Computed values

At the GGA-PBEsol level, cubic Mg₂O₇Ta₂ in Fd-3m, no. 227 (remark: without LO-TO splitting) shows a top zone-centre optical mode of 940 1/cm.
At the GGA-PBEsol level, tetragonal scheelite BiVO4 in I41/a (+3% biaxial strain in the (110) plane) (remark: without LO-TO splitting) shows a top zone-centre optical mode of 800 1/cm. Measurements on unstrained BiVO4 (C2/c) find a highest zone-centre phonon of 820 cm⁻¹ (powder, symmetric V-O stretching, Raman-active modes only, Raman spectroscopy).
According to BEEF-vdW, orthorhombic AlN₈Sc₆Y in Cmmm, no. 65 has a calculated band-gap energy of 0.21 eV.
According to vdW-DF3-opt2, hexagonal-diamond Ge in P63/mmc (remark: without LO-TO splitting) has a top zone-centre optical mode of 287 1/cm. In experiments on it, the highest zone-centre phonon is 299 cm⁻¹ (4-layer polytype, powder, Raman).
At the HSE12s level, orthorhombic Ni₂Sc₂Si in Immm, no. 71 shows a density of states within about 0.2 eV of the Fermi energy of 0.483 states/eV per atom, a Hill shear modulus of 45.29 GPa, a Young's modulus E in the Hill approximation of 121.9 GPa, a Hill-averaged Poisson ratio of 0.346, a polycrystalline longitudinal sound velocity of 6.105 km s⁻¹ and a transverse elastic wave velocity in the polycrystal of 2.966 km s⁻¹.
At the HSE06 hybrid DFT level, tetragonal ordered Sn₀.₅Ge₀.₅As in I-42d, no. 122 shows an atomic volume of 25.2 A^3/atom.
At the HSE03 level, Cr4Pd in Fmmm shows a density of states within about 0.2 eV of the Fermi energy of 0.735 states/eV per atom.
According to PET-MAD-S 1.6 (machine-learned potential), rhombohedral As₄BGa₂In in R3m, no. 160 (-0.8% biaxial strain in the (0001) plane) has a strain energy of 1.233 meV atom⁻¹ and a mean in-plane stress (negative in compression) of -1.160 GPa.
According to BLYP, orthorhombic Cl₅SbSr₄ in Immm, no. 71 has a lowest q = 0 optical phonon frequency ν_opt (minus sign if imaginary) of 36.47 1/cm.
At the PET-OMAD-S (machine-learned potential) level, Cd3Zn2Se2Te3 in R3m (remark: without LO-TO splitting) shows a top zone-centre optical mode of 198 1/cm.
At the r2SCAN meta-GGA level, monoclinic PdTi in P2₁/m, no. 11 shows an atomic volume of 15.5 A^3/atom. In experiments on PdTi (Pm-3m), the volume is 16.08 Å³/atom (diffraction).
At the r2SCAN meta-GGA level, cubic BiLiRuZr in F-43m, no. 216 shows an atomic volume of 17.5 A^3/atom.
According to r2SCAN meta-GGA, monoclinic GaKSe₂ in C2/c, no. 15 has a hole conductivity effective mass (directional harmonic mean) of 1.168 m₀.
At the GGA-PBEsol level, orthorhombic Co₄Ta₆TiV in Amm2, no. 38 shows a polycrystalline longitudinal sound velocity of 4.882 km s⁻¹, a transverse elastic wave velocity in the polycrystal of 2.299 km s⁻¹ and an elastic-constant Debye temperature T_D of 315.1 K.
At the PET-MAD-S 1.6 (machine-learned potential) level, monoclinic AuCa₄Cu₃Ga₂ in Cm, no. 8 (-1% biaxial strain in the (001) plane) (remark: without LO-TO splitting) shows a top zone-centre optical mode of 217 1/cm.
According to r2SCAN meta-GGA, tetragonal Ni₄O₃Se in I-42m, no. 121 has a density of states within about 0.4 eV of the Fermi energy of 0.451 states/eV per atom, a maximum phonon frequency at Γ (simulation cell) of 620.8 1/cm and a NiO–NiSe mixing energy (P42/mmc endmembers as reference) of 216.7 meV atom⁻¹.
According to vdW-DF3-opt2, orthorhombic ordered Ge₀.₇₅Si₀.₂₅ in Pmma, no. 51 (-1.5% biaxial strain in the (010) plane) has an atomic volume of 21.8 A^3/atom.
According to r2SCAN meta-GGA, rhombohedral InSTeY in R3m, no. 160 (remark: doubtful) has a CBM effective mass of 0.96 m₀.
According to r2SCAN meta-GGA, cubic Co₄GaY in F-43m, no. 216 (-1% uniaxial strain along [001]) has a net magnetic moment μ of 1.09 μB per atom. In experiments on unstrained Co4GaY (alloy, P6/mmm), the saturation moment per atom is 0.7167 μB (4 K, magnetisation to 9 T).
At the r2SCAN meta-GGA level, tetragonal BeO in I4/m, no. 87 shows a calculated band-gap energy of 7.23 eV. In experiments on BeO (P63mc), the band gap is 10.5 eV.
According to EAM (force field), tetragonal MoTa₇ in P4/mmm, no. 123 has a single-crystal elastic constant C44 of 88.43 GPa, a Hill-averaged Poisson ratio of 0.339, a polycrystalline longitudinal sound velocity of 4.276 km s⁻¹, a transverse elastic wave velocity in the polycrystal of 2.111 km s⁻¹ and an elastic-constant Debye temperature T_D of 271.0 K.
At the r²SCAN+D3(BJ) level, trigonal ordered Hf₀.₂Zr₀.₈S₀.₆Se₁.₄ in P3m1, no. 156 shows a calculated band-gap energy of 0.65 eV.
According to PET-OMAD-S (machine-learned potential), KLiHgTe2 in I-4m2 has an atomic volume of 29.9 A^3/atom.
At the HISS level, rhombohedral Pd₃Sn in R-3m, no. 166 shows a calculated band-gap energy of 0.00 eV.